Calculated properties

rhombohedral WS<sub>2</sub> (-4.5% (0001) biaxial strain) was studied in PBE0@PBE, where its theoretical band gap equals 2.19 eV. Measurements on unstrained WS2 (3R, R3m) find an optical gap of 2.07 eV.

Within GGA-PBE, orthorhombic BaPbTi<sub>2</sub>O<sub>6</sub> (Pmm2, no. 25) is found to have a lowest optical phonon at the zone centre (negative if imaginary) of 68.44 cm⁻¹, a mean electronic relative permittivity of 5.801 and a long-wavelength refractive index (mean over directions) of 2.409.

Within GGA-PBE, a 2D sheet of ordered BiBr<sub>0.5</sub>I<sub>0.5</sub>Cl<sub>2</sub> (remark: doubtful) is found to have an electron affinity of 4.19 eV.

rhombohedral TiTa<sub>2</sub>NbC<sub>4</sub> (R3m, no. 160) (+2% (0001) biaxial strain) was studied in GGA-PBEsol, where its strain normal to the (0001) plane equals -1.319 %.

Ti (Im-3m) was studied in GGA-PBEsol, where its density equals 4.820 g/cm³, its mean distance to the nearest neighbour equals 2.777 Å, its lattice constant a equals 3.207 Å and its mean distance from the Ti site to its 8 nearest neighbours equals 2.777 Å. In the lab, it shows a density of 4.32 g/cm³ (β, bcc, high-temperature phase, actual measurement temperature unclear) and a = 3.306 Å (β, bcc, high-temperature phase).

cubic InF<sub>3</sub> (Pm-3m, no. 221) was studied in LDA (remark: doubtful), where its lowest optical phonon at the zone centre (negative if imaginary) equals 125.4 cm⁻¹.

SiO2 (I41/amd) was studied in GGA-PBE, where its static dielectric constant equals 9.8. Experiment gives SiO2 (amorphous, fused quartz) a static permittivity of 3.9 (at 1 MHz).

orthorhombic In<sub>2</sub>GaSb<sub>3</sub> (Imm2, no. 44) was studied in r²SCAN (remark: without LO-TO splitting), where its highest zone-center phonon frequency equals 205 cm-1.

tetragonal NaMnAs (P4/nmm, no. 129) (+2.4% biaxial strain in (110), no Poisson relaxation) was studied in GGA-PBEsol (remark: doubtful: the gap is so narrow that the bands may be inverted), where its mean electron effective mass equals 1.82 m_e.

Within GGA-PBE, cubic Lu<sub>12</sub>Ni<sub>6</sub>In (Im-3, no. 204) is found to have a volume of 22.3 Å³/atom.

Within HSE06, rhombohedral Sc<sub>2</sub>MgHfO<sub>6</sub> (R-3, no. 148) (P = 3 GPa) is found to have a theoretical band gap of 6.23 eV.

Within GGA-PBE, orthorhombic GeZrCSn (Pmm2, no. 25) is found to have a volume of 21.5 Å³/atom.

cotunnite HfO2 (Pnma) was studied in HSE06@PBE, where its theoretical smallest direct gap equals 5.176 eV. Experimentally, HfO2 (monoclinic, P21/c) has a smallest direct gap of 5.61 eV (powder, 300 K, diffuse reflectance).

rhombohedral PbSn (R-3m, no. 166) (-1.5% (10-10) biaxial strain) was studied in MACE-MPA-0 (machine-learned potential) (remark: without LO-TO splitting), where its highest zone-center phonon frequency equals 83 cm-1.

rutile-type RuO<sub>2</sub> (-3.6% (001) biaxial strain) was studied in GGA-PBEsol, where its volume equals 9.8 Å³/atom. In experiments on unstrained RuO2 (P42/mnm), the volume is 10.46 Å³/atom (diffraction).

Within GGA-PBE, MnP-type CrP (-0.75% (001) biaxial strain) is found to have a density of states within about 0.2 eV of the Fermi level of 0.815 states/eV per atom.

Within GGA-PBEsol, hexagonal WReS<sub>4</sub> (P-6m2, no. 187) is found to have a density of states within about 0.2 eV of the Fermi level of 0.621 states/eV per atom and a largest spin moment on one atom of 0.003 μB.

Within GGA-PBEsol, tetragonal FePtNi<sub>6</sub> (P4/mmm, no. 123) is found to have a density of states within about 0.2 eV of the Fermi level of 1.251 states/eV per atom, a spin polarisation near the Fermi level of -61.61 % and a largest spin moment on one atom of 2.809 μB.

Within r²SCAN, rhombohedral YNbCS (R3m, no. 160) (P = 1.5 GPa) is found to have a density of states within about 0.2 eV of the Fermi level of 0.245 states/eV per atom and a mean Fermi velocity of 3.250 10⁵ m/s.

A 2D sheet of ScTeCl (+2% uniaxial strain along the shortest lattice vector, other dimensions fixed) was studied in GGA-PBEsol, where its electron affinity equals 4.94 eV.

Within GGA-PBE, SrSnO3 (P4/mbm) (-2.25% biaxial strain in the (001) plane) (remark: doubtful) is found to have an energy relative to the unstrained cell of 11.62 meV/atom.

rhombohedral NaBiS<sub>2</sub> (R-3m, no. 166) (P = 3 GPa) was studied in GW (G0W0 from PBE), where its theoretical band gap equals 2.15 eV. Experimentally, NaBiS2 (alloy, Fm-3m) has a band gap of 1.4 eV (nanostructure, optical absorption).

Within GGA-PBEsol, rhombohedral Ge<sub>3</sub>Si<sub>11</sub> (R3m, no. 160) (+0.5% [0001] uniaxial strain) (remark: doubtful: the gap is so narrow that the bands may be inverted) is found to have a hole mass (harmonic mean over directions) of 0.193 m_e.

orthorhombic CsNbWO<sub>6</sub> (Imma, no. 74) (+4.5% biaxial strain in (100), no Poisson relaxation) was studied in GGA-PBEsol, where its mean electron effective mass equals 0.87 m_e.